Within r2SCAN, Nb₅V₂ (I4/mmm) ((001) in-plane biaxial strain of -1.2%) is found to have a cell length a of 3.186 Å, a length of lattice vector c of 22.76 Å, a crystal density of 8.140 g/cm^3, a nearest-neighbor distance averaged over all atoms of 2.753 Å, a minimum first-shell distance around V of 2.646 Å and a maximum distance from V to its first-shell neighbors of 3.287 Å.

Within r2SCAN, La₅As₄Sb (I4/mmm) is found to have a cell length a of 4.440 Å, a length of lattice vector c of 31.33 Å, a crystal density of 6.002 g/cm^3, a nearest-neighbor distance averaged over all atoms of 3.086 Å, a minimum first-shell distance around La of 3.053 Å and a maximum distance from La to its first-shell neighbors of 3.250 Å.

Within PBEsol, MnNi₅Cu₂ (I4/mmm) is found to have a cell length a of 3.525 Å, a length of lattice vector c of 13.89 Å, a crystal density of 9.144 g/cm^3, a nearest-neighbor distance averaged over all atoms of 2.465 Å, a minimum first-shell distance around Ni of 2.459 Å and a maximum distance from Ni to its first-shell neighbors of 2.496 Å.

C2Si3 (Imma) (at 4.5 GPa) was studied in r2SCAN, where its cell length a equals 3.148 Å, its lattice parameter b equals 3.176 Å, its length of lattice vector c equals 23.92 Å, its crystal density equals 3.007 g/cm^3, its nearest-neighbor distance averaged over all atoms equals 1.874 Å and its minimum first-shell distance around Si equals 1.881 Å.

Fe5Co3Ni6 (Cm) was studied in PBEsol, where its cell length a equals 20.70 Å, its lattice parameter b equals 2.462 Å, its length of lattice vector c equals 5.895 Å, its crystal density equals 8.969 g/cm^3, its nearest-neighbor distance averaged over all atoms equals 2.444 Å and its conventional unit cell angle β equals 94.96 °.

Within HSE06, β-Zn2V2O7 (C2/m) is found to have a cell length a of 6.914 Å, a lattice parameter b of 8.414 Å, a length of lattice vector c of 4.998 Å, a crystal density of 4.141 g/cm^3, a nearest-neighbor distance averaged over all atoms of 1.749 Å and a conventional unit cell angle β of 108.1 °.

Within r2SCAN, Ta2Ni5Pd5 (Pmmm) (-2% uniaxial strain along [010]) is found to have a cell length a of 3.749 Å, a lattice parameter b of 3.772 Å, a length of lattice vector c of 11.39 Å, a crystal density of 12.25 g/cm^3, a nearest-neighbor distance averaged over all atoms of 2.628 Å and a minimum first-shell distance around Ta of 2.570 Å.

Within r2SCAN, gallium niobate (C2/m) ((001) in-plane biaxial strain of +3%) is found to have a cell length a of 12.89 Å, a lattice parameter b of 3.910 Å, a length of lattice vector c of 6.521 Å, a crystal density of 4.827 g/cm^3, a nearest-neighbor distance averaged over all atoms of 1.900 Å and a minimum first-shell distance around Nb of 1.799 Å. Experimentally, GaNbO4 (C2/m) has a = 12.66, b = 3.792, c = 6.615 Å (diffraction, on the paper's own axes).